First-principles data

Task: estimate the GGA-PBEsol result for PdAu (space group Pmma) (remark: without LO-TO splitting).
Answer: ω_max(Γ) 193 cm^-1

Q: What does MACE-MPA-0 (machine-learned potential) give for Cu2Ni4FeMnN2 (space group I4/mmm, tetragonal) (remark: not the ground state)?
A: The aggregate shear-wave velocity VS is 3.191 km s⁻¹ and the Debye temperature derived from elastic moduli is 480.1 K.

Task: estimate the optB88-vdW result for ordered In0.25Al0.75P0.25As0.75 (space group Pmm2, orthorhombic) (ε_[010] = -2%, uniaxial).
Answer: strain energy 3.154 meV per atom and uniaxial stress (+ tensile, − compressive) -2.122 GPa

Q: What does PET-MAD-S 1.6 (machine-learned potential) give for Au3AgPd6Sb2 (space group Cm, monoclinic) (remark: without LO-TO splitting)?
A: The ω_max(Γ) is 171 cm^-1.

Q: What does LDA give for CdI2-type HfS2?
A: The atomic volume is 20.7 A^3/atom.

Task: estimate the rev-vdW-DF2 result for ordered AlP0.75As0.25 (space group P3m1, trigonal).
Answer: electron band mass 0.34 m₀

Q: What does r²SCAN give for SnHgAgCuSe4 (space group I-4, tetragonal)?
A: The E_f is -0.32 eV/atom.

Q: What does HSE give for ZnHf5 (space group P-62m, hexagonal)?
A: The calculated energy gap is 0.00 eV.

Q: What does HISS give for NiCoZrSi2 (space group I-4m2, tetragonal) (remark: without LO-TO splitting)?
A: The ω_max(Γ) is 494 cm^-1.

Q: What does M05-2X give for AgNaCl2 (space group P-4m2, tetragonal)?
A: The calculated lowest direct bandgap is 6.678 eV.

Q: What does PET-MAD-S 1.6 (machine-learned potential) give for TiSi4C5 (space group I-4, tetragonal) (+3.6% (001) biaxial strain)?
A: The strain energy is 27.05 meV per atom and the average in-plane stress (tensile positive) is 10.77 GPa.

Q: What does HSE give for LaInO3 (space group P63/mmc)?
A: The calculated energy gap is 3.67 eV.

Task: estimate the GGA-PBEsol result for AgLi5 (space group P-62m, hexagonal).
Answer: c33 48.87 GPa, c44 9.28 GPa, Voigt-Reuss-Hill Poisson ratio ν_VRH 0.320, isotropic aggregate VP 3.867 km s⁻¹, aggregate shear-wave velocity VS 1.991 km s⁻¹ and Debye temperature derived from elastic moduli 257.0 K

Q: What does HSEsol give for HfY2MgO6 (space group R-3, rhombohedral)?
A: The calculated energy gap is 6.15 eV.

Q: What does GGA-PBEsol give for ordered Mg0.75Hg0.25S0.25Se0.75 (space group Amm2, orthorhombic)?
A: The atomic volume is 25.8 A^3/atom.

Task: estimate the LDA result for NbLaSe4 (space group I4_1/a, tetragonal) (remark: doubtful: it includes the strain energy of another functional's geometry).
Answer: E_f -1.03 eV/atom

Task: estimate the GGA-PBEsol result for AgSr2 (space group Pnnm, orthorhombic) (remark: without LO-TO splitting).
Answer: ω_max(Γ) 128 cm^-1

Q: What does r²SCAN+D3(BJ) give for ZrLi2Cl6 (space group R-3, rhombohedral) (remark: without LO-TO splitting)?
A: The ω_max(Γ) is 352 cm^-1.

Task: estimate the SCAN0 result for ZrMo2Se8 (space group P-3m1).
Answer: calculated lowest direct bandgap 1.449 eV

Task: estimate the rigid-ion Morse (force field) result for gahnite (Al2ZnO4) (ε_[110] = -2.25%, uniaxial) (remark: without LO-TO splitting).
Answer: ω_max(Γ) 970 cm^-1
As measured, unstrained Al2ZnO4 (Fd-3m) has a highest zone-centre phonon of 758 cm⁻¹ (single crystal, Raman).

Q: What does LDA give for ordered Cd0.5Hg0.25Zn0.25S (space group R3m, rhombohedral)?
A: The atomic volume is 22.9 A^3/atom.

Q: What does r²SCAN give for Ni3Sn-type InTi3?
A: The mean density of states in a window of roughly ±0.4 eV centred on EF is 1.122 states/eV per atom.

Task: estimate the GGA-PBEsol result for Sr2Bi2O7 (space group Imma) (remark: doubtful).
Answer: average electronic part of the relative permittivity 5.753 and directionally averaged long-wavelength refractive index 2.398

Q: What does GFN1-xTB (tight binding) give for Nb3ReS8 (space group R3m) (remark: doubtful: it relaxed to a cell whose proportions differ from the given one's by over 8%)?
A: The lowest optical phonon frequency at Γ (imaginary shown as negative) is 97.46 cm^-1.